crystal; space group; case; lab value; method; remark; result
wurtzite cadmium telluride; P6₃mc; (112̄0) plane strained biaxially by +2%; CdTe (wurtzite, P63mc): band gap = 1.53 eV (nanostructure, micro-photoluminescence); DFT (PBEsol); -; calculated E_g^dir 0.488 eV
WTe₂ (tungsten ditelluride); -; 2D form; -; PBE0@PBE; -; calculated bandgap 2.10 eV
CaWO₄ (calcium tungstate); I4₁/amd; -; "CaWO4 (I41/a): Poisson's ratio = 0.29; CaWO4 (tetragonal, I41/a): longitudinal speed of sound = 4.697 km/s (293 K, Hill average of single-crystal elastic constants), transverse speed of sound = 2.466 km/s (293 K, Hill average of single-crystal elastic constants), Debye temperature = 349.5 K (293 K, from elastic constants, Hill average of single-crystal elastic constants)"; DFT (PBE); -; "stiffness matrix element C33 131.4 GPa; stiffness matrix element C44 18.45 GPa; ν (Hill average) 0.343; polycrystalline longitudinal sound velocity 4.486 km s⁻¹; speed of sound (shear waves, polycrystal) 2.193 km s⁻¹; Debye temperature Θ_D from the average sound velocity 294.0 K"
chalcopyrite LiInSe2; I-42d; -; -; PBE+D3; -; formation energy per atom -0.93 eV per atom
Al3 As1 P2; P3m1; ε_[0001] = -0.5%, uniaxial; -; DFT (PBEsol); -; mean atomic volume 21.2 Å³ per atom
Al1 In1 N3 Sc1; P3m1; -; -; DFT (PBEsol); -; "crystal density 5.912 g/cm³; mean nearest-neighbor separation 2.171 angstrom; cell length a 3.122 angstrom; c 7.612 angstrom; average of the 6 shortest interatomic distances from the Al site 2.118 angstrom"
ZrTiSi2; Pmc21; -; -; DFT (PBEsol); -; electronic density of states near the Fermi level (within about 0.4 eV) 0.374 states/eV per atom
MgGeO3; I4/mcm; -; MgGeO3 (C2/c): volume = 10.88 Å³/atom (293 K, diffraction); rigid-ion Morse (force field); -; mean atomic volume 9.8 Å³ per atom
Al1 Ga1 In1 S6 Sc1; R3; (112̄0) plane strained biaxially by -0.5%; -; DFT (PBE); -; "energy difference ΔE with respect to the unstrained lattice 0.459 meV per atom; mean biaxial stress (tension positive) -0.643 GPa"
Mo1 N1 Nb1; P3m1; -; -; SevenNet-l3i5 (machine-learned potential); -; formation energy per atom -0.45 eV per atom
NiAs-type NbS; P63/mmc; +2% biaxial strain in the (0001) plane; -; DFT (PBEsol); -; "electronic density of states near the Fermi level (within about 0.2 eV) 0.658 states/eV per atom; average band velocity magnitude at E_F 5.185 10⁵ m/s; energy difference ΔE with respect to the unstrained lattice 10.36 meV per atom; mean biaxial stress (tension positive) 5.641 GPa"
Ca1 F6 Pd1; R3̄; (0001) plane strained biaxially by -2%; unstrained Ca1 F6 Pd1 (R-3): volume = 14.18 Å³/atom (diffraction); DFT (PBEsol); -; mean atomic volume 14.0 Å³ per atom
Pb2TiSnO6; Pmm2; +1.5% biaxial strain in the (010) plane, other dimensions held; -; DFT (PBE); -; "mean nearest-neighbor separation 2.070 angstrom; smallest first-neighbour distance of oxygen 1.749 angstrom; largest O–ligand distance in the first coordination shell 2.306 angstrom"
C4 Co1 Sc3; Immm; -; a = 3.395, b = 4.375, c = 11.997 Å (high-temperature orthorhombic, single crystal, 300 K, single-crystal X-ray diffraction, on the paper's own axes); r2SCAN meta-GGA; -; "cell length a 3.441 angstrom; b 4.322 angstrom; c 11.94 angstrom; crystal density 4.523 g/cm³; mean nearest-neighbor separation 1.871 angstrom; smallest first-neighbour distance of scandium 2.365 angstrom"
Al3Ge2; P4/mbm; -; -; TPSS; doubtful; electronic density of states near the Fermi level (within about 0.2 eV) 0.353 states/eV per atom
SnPbSe2; P4/nmm; -; -; DFT-LDA; -; frequency of the lowest Γ-point optical mode (negative values denote imaginary frequencies) 19.59 cm-1
Li2GeS3; Cc; +3.38% shear strain between [001] and [010]; -; DFT-LDA; -; CBM effective mass 0.52 m₀
ordered Hf₀.₅Zr₀.₅N; P4/mmm; -; -; DFT (PBE); -; bulk modulus 262 GPa
Ca1 O8 V4; R3̄m; -; -; revPBE; doubtful: it includes the strain energy of another functional's geometry; formation energy per atom -2.29 eV per atom
Al5 B1 P6; Cm; -; -; DFT (PBE); -; directionally averaged hole effective mass (harmonic mean) 0.411 m₀
C2 Hg1 Ti2; P4mm; -; -; r2SCAN meta-GGA; -; electronic density of states near the Fermi level (within about 0.2 eV) 0.258 states/eV per atom
ScGaAl2N4; Pm; -; -; DFT (PBE); -; CBM effective mass 0.31 m₀
ordered In₀.₈₇₅Al₀.₁₂₅N; Pm; (001) plane strained biaxially by +1%; -; PBE+D3; doubtful: the gap is so narrow that the bands may be crossed or inverted; calculated bandgap 0.05 eV
Co3 Fe1 Pt2; P3m1; -; -; EAM (force field); -; "stiffness matrix element C44 54.82 GPa; ν (Hill average) 0.376; polycrystalline longitudinal sound velocity 4.419 km s⁻¹; speed of sound (shear waves, polycrystal) 1.968 km s⁻¹; Debye temperature Θ_D from the average sound velocity 284.9 K"